| formula | symmetry | case | method | remark | result | measured |
|---|---|---|---|---|---|---|
| 2H-calcium digermanide | - | - | SevenNet-0 (machine-learned potential) | - | formation enthalpy -0.49 eV atom⁻¹ | - |
| ordered In₀.₅Ga₀.₅P₀.₅As₀.₅ | #25 | - | PBE | - | unit-cell edge length a 4.109 Å; b-axis lattice constant 4.136 Å; cell length c 5.885 Å | - |
| ordered KAl₀.₅In₀.₅Te₂ | #121 | - | LDA | - | volume 30.5 Å³ per atom | - |
| cubic niobium nitride | - | - | RPBE | - | volume 11.2 Å³ per atom | volume = 10.47 Å³/atom (diffraction) |
| MgCdZn₄O₆ | #156 | neutral vacant zinc site (site 1 of 4), 36-atom cell | PBE | doubtful: the moment doesn't fit the electron count, so bands are partly filled on this k-mesh | calculated largest spacing between adjacent energy levels near the Fermi level 0.591 eV; calculated E_gap (HOMO-LUMO) 0.000 eV | - |
| Cd₂HgCl₆ | - | neutral vacant cadmium site in a sheet, 27-atom cell | PBE | - | distance between the outermost atomic planes 3.608 Å; average outward displacement of the defect's nearest neighbors 0.269 Å; maximum atomic displacement in the host lattice 0.771 Å | - |
| (010) PtPdGe₂ surface | #26 | 18.5 Å film | AM05 | - | workfunction 4.57 eV | - |
| (110) CsKO surface | #216 | 4.7 Å film | LDA | - | E_vac − E_VBM 2.58 eV | - |
| CaScPt₄ | #216 | neutral platinum-on-scandium antisite, 24-atom cell | PBEsol | - | electronic DOS in a window of about ±0.4 eV centered on the Fermi energy 0.664 states/eV per atom | - |
| VSnS2Se2 | Pm | sheet, 1 layer | LDA | - | electronic DOS in a window of about ±0.2 eV centered on the Fermi energy 0.458 states/eV per atom; spin polarisation in the vicinity of the Fermi level 41.35 % | - |
| Bi₂RuFeO₆ | #146 | - | PBEsol | not the ground state | unit-cell edge length a 5.614 Å; cell length c 13.30 Å | - |
| Li₂NbBiO₆ | #148 | - | PBEsol | - | θD^el 526.3 K | - |
| tin disulfide | #141 | substitutional selenium on the sulfur site, 1 in 16 | HSE06 | - | calculated largest spacing between adjacent energy levels near the Fermi level 1.819 eV; calculated E_gap (HOMO-LUMO) 1.819 eV | undoped SnS2 (CdI2 type, P-3m1): band gap = 2.22 eV (single crystal, 300 K, indirect, allowed transitions, optical absorption) |
| (010) double perovskite strontium zinc tungstate surface | #14 | 11.4 Å film | PBEsol | - | E_vac − E_VBM 5.42 eV | - |
| Mg2Zn3O5 | Imm2 | N substituting for O (site 3 of 3), 20% N | PBE | - | unit-cell edge length a 3.200 Å; b-axis lattice constant 16.20 Å; cell length c 4.781 Å; average of the 4 shortest interatomic distances from the doping site 2.036 Å; per-atom volume change ΔV/V0 1.080 % | - |
| zirconium germanate | #65 | - | HSE06+D3(BJ) | - | calculated band gap 3.09 eV | - |
| TiNb₂TaC₄ | #10 | neutral titanium-on-tantalum antisite, 32-atom cell, from the pure elements | PBEsol | - | E_form -0.55 eV | - |
| (100) LaCu₂Ge₂ surface | #139 | 6.3 Å film | PBEsol | - | electronic DOS in a window of about ±0.2 eV centered on the Fermi energy 0.562 states/eV per atom | - |
| KScSTe | R3m | - | PBE | - | unit-cell edge length a 4.054 Å; cell length c 23.44 Å | - |
| (10-10) RuIr₂NiAl₄ surface | #166 | 3.6 Å film | PBEsol | - | workfunction 4.66 eV | - |
| (11-20) B₂NP surface | #156 | 10.1 Å film | PET-OMat-S (machine-learned potential) | - | γ_surf -0.14 J/m² | - |
| MgZn₂O₃ | #8 | substitutional copper on the magnesium site (site 1 of 2), 1 in 6 | PBEsol | - | total magnetic moment per cell 1 μ_B; largest local magnetic moment (spin contribution) 0.569 μ_B | - |
| ordered W₀.₈Mo₀.₂ | #12 | - | PBEsol | - | unit-cell edge length a 3.151 Å; b-axis lattice constant 22.27 Å; cell length c 2.727 Å | - |
| 3R-molybdenum diselenide | #160 | isolated sheet, 2 layers | r²SCAN+rVV10 | - | cleavage energy 0.37 J/m² | - |
| NiTi | #11 | substitutional silver on the nickel site, under -1.5% of biaxial strain in the (010) plane, 8.33% Ag | LDA | - | electronic DOS in a window of about ±0.4 eV centered on the Fermi energy 0.979 states/eV per atom | - |
| NbW₃S₈ | #187 | substitutional selenium on the sulfur site (site 3 of 4), 1 in 24 | PBE+D3(BJ) | doubtful | electronic DOS in a window of about ±0.4 eV centered on the Fermi energy 0.188 states/eV per atom | - |
| iron(II) sulfide | - | isolated sheet | PBEsol | - | workfunction 4.87 eV | - |
| FeNi2 | P2/m | (001) surface, 18.1 Å film | r2SCAN | - | net magnetic moment μ 1.43 Bohr magnetons per atom | - |
| In₅AlN₆ | #146 | - | PBE+D2 | - | calculated largest spacing between adjacent energy levels near the Fermi level 0.222 eV; calculated E_gap (HOMO-LUMO) 0.222 eV | - |
| (110) sodium lanthanum oxide surface | #141 | 8.5 Å film | PBE | - | calculated lowest direct bandgap 1.709 eV | - |
| (11-20) WMoC surface | #156 | 6.1 Å film | PBEsol | - | γ_surf 3.51 J/m² | - |
| Zn₃InAlO₆ | #160 | neutral oxygen self-interstitial, 33-atom cell | PBEsol | - | calculated largest spacing between adjacent energy levels near the Fermi level 0.982 eV; calculated E_gap (HOMO-LUMO) 0.982 eV | - |